Compound & Space group & System & Functional & Remark & Computed direct gap E_g,dir [eV] & observed \\
\hline
chalcopyrite AgGaS2 & I-42d & - & PBE & doubtful & 0.839 & band gap 2.75 eV (298 K) \\
tantalum mononitride & I4₁md, No. 109 & (001) biaxial strain, ε = -1% & rev-vdW-DF2 & - & 1.024 & - \\
BST50 & P4/mmm, No. 123 & - & PBE & - & 1.866 & BaSrTi2O6 (alloy, Pm-3m): smallest direct gap 3.96 eV (film, optical transmittance) \\
CdHgS₂ & R3m, No. 160 & - & HSE06 & - & 1.163 & - \\